At the MACE-MPA-0 (machine-learned potential) level, cubic LaNbCo<sub>4</sub> [F-43m] (remark: without LO-TO splitting) shows a highest zone-center phonon of 258 cm-1. When unstrained LaCoO3 (R-3c) is measured, the band gap is 0.3 eV (at an unstated temperature, by optical conductivity). At the MS2 level, rhombohedral LaCoO<sub>3</sub> (biaxially strained by -1% in the (0001) plane) shows a calculated smallest direct gap of 1.059 eV.